Computed values

Q: What does r2SCAN+rVV10 give for K3TaTe4 (I-43m)?
A: The ΔH_f is -0.92 eV/atom.

Task: estimate the r2SCAN+U result for Na2Ni3RuO8 (C2/m).
Answer: density 4.62 g/cm³ and electronic density of states at the Fermi level N(E_F) 0.27 per eV per atom

Task: estimate the DFT (r2SCAN) result for FeRh4Al3 (Im-3m).
Answer: net magnetization 0.00 Bohr magnetons per atom

Task: estimate the hybrid DFT (HSE06) result for pyrargyrite (Ag3SbS3) (R3c).
Answer: calculated smallest direct gap 2.32 eV

Task: estimate the r2SCAN+U result for Na2Ca3V2F12 (C2/m).
Answer: ΔH_f -3.56 eV/atom

Task: estimate the the free ion's multiplets result for NaEuMo2O8 (C2/m).
Answer: effective magnetic moment of the free f ion at 300 K 3.1 Bohr magnetons

Task: estimate the an independent-particle absorption spectrum (r2SCAN+rVV10, shifted to HSE06's gap) result for ordered RbNa0.5Li0.5Te (P-4m2) (gap: HSE06, wavelength: 589, thickness: 500).
Answer: Abbe number (ν_d) 10.8

Task: estimate the DFT (r2SCAN) result for Li2HgSiO4 (I-42m).
Answer: volume 11.1 Å3/atom

Q: What does DFT-PBE give for Nd4N2S3 (Pnnm)?
A: The ΔH_f is -1.80 eV/atom.

Q: What does DFT (r2SCAN) give for SrGaPbH (P3m1)?
A: The density is 6.61 g/cm³, the decomposition energy (negative if stable) is 41 meV/atom, the cohesion energy is 2.93 eV/atom and the electronic density of states at the Fermi level N(E_F) is 0.002 per eV per atom.

Task: estimate the hybrid DFT (HSE06) result for RbMnSe2 (I-4m2).
Answer: calculated energy gap 0.00 eV

Measurements on GaTaO4 (P2/c) find a band gap of 4.61 eV (powder, diffuse reflectance).
Task: estimate the r2SCAN+rVV10 result for GaTaO4 (C2/m).
Answer: calculated energy gap 4.71 eV

Task: estimate the DFT (r2SCAN) result for Zr5Zn3 (P63/mcm).
Answer: volume 19.7 Å3/atom

Experiment gives HfBr4 (Pa-3) a cohesive energy of 3.92 eV per atom (heats of formation). Experiment gives HfBr4 (cubic, Pa-3) a density of 4.9 g/cm³ (298 K).
Task: estimate the r2SCAN+rVV10 result for HfBr4 (P2/c).
Answer: density 5.21 g/cm³, decomposition energy (negative if stable) -382 meV/atom and cohesion energy 4.09 eV/atom

Measurements on Cs2UO4 (I4/mmm) find a density of 6.6 g/cm³ (tetragonal, 298 K).
Q: What does r2SCAN+rVV10 give for Cs2UO4 (I4/mmm)?
A: The density is 6.65 g/cm³, the decomposition energy (negative if stable) is -118 meV/atom and the cohesion energy is 5.59 eV/atom.

Task: estimate the DFT-PBE result for Fe4O3Br6 (R3m).
Answer: volume 39.7 Å3/atom

Task: estimate the PBEsol+DMFT at 600 K result for Li2MnVO4 (P2/m) (double counting: following, kelvin: 600).
Answer: relative spectral weight of the magnetic ions at the poorer edge of that gap 84 %

Task: estimate the DFT (r2SCAN) result for Na5InO4 (P-42m).
Answer: density 3.33 g/cm³ and cohesion energy 3.28 eV/atom

Task: estimate the hybrid DFT (HSE06) result for PuCm2O5 (R-3m).
Answer: calculated energy gap 3.02 eV

Q: What does DFT (r2SCAN) give for a zinc-blende InSb(311) slab?
A: The E_surf is 0.53 J/m2.

Q: What does an optimally tuned hybrid (PBE-based) give for Ba2CdH6 (I4/mmm)?
A: The optimally tuned α_SR is 33.6 % and the quadratic spread of the Wannier function used to tune the functional is 2.45 Å².

Q: What does HSEsol give for Rb3BiSe3 (P213)?
A: The net magnetization is 0.00 Bohr magnetons per atom.

Task: estimate the DFT (r2SCAN) result for LaReRh2Si2 (Cmmm).
Answer: ΔH_f -0.76 eV/atom

Q: What does hybrid DFT (HSE06) give for Si2I2Br3 (P-1)?
A: The calculated smallest direct gap is 3.23 eV.

Task: estimate the DFT (r2SCAN) result for KNi4S4 (I4/m).
Answer: ΔH_f -0.60 eV/atom

Q: What does r2SCAN+U+rVV10 give for AlCrF5 (C2/c) (remark: the magnetic order is undecided)?
A: The net magnetization is 0.57 Bohr magnetons per atom.

In the lab, MgWO4 (P2/c) shows a volume of 10.98 Å³/atom (diffraction).
Q: What does DFT (r2SCAN) give for monoclinic MgWO4 (without spin polarization)?
A: The volume is 10.9 Å3/atom.

As measured, TiO2 (P42/mnm) has a smallest direct gap of 3.2 eV (rutile).
Task: estimate the hybrid DFT (HSE06) result for rutile TiO2.
Answer: calculated smallest direct gap 3.38 eV

Task: estimate the r2SCAN+rVV10 result for PbHgO2 (R-3m).
Answer: density 9.03 g/cm³, decomposition energy (negative if stable) 97 meV/atom and cohesion energy 3.15 eV/atom

Q: What does DFT-PBE give for GdRhIn (P-62m)?
A: The density is 9.48 g/cm³, the decomposition energy (negative if stable) is -52 meV/atom, the cohesion energy is 4.64 eV/atom and the electronic density of states at the Fermi level N(E_F) is 0.73 per eV per atom.

Q: What does DFT (r2SCAN) give for La2PdAs2 (P63/mmc)?
A: The volume is 25.4 Å3/atom.

Q: What does DFT (r2SCAN) give for LaB9 (P-3m1)?
A: The shear modulus G is 112 GPa and the E-modulus is 273 GPa.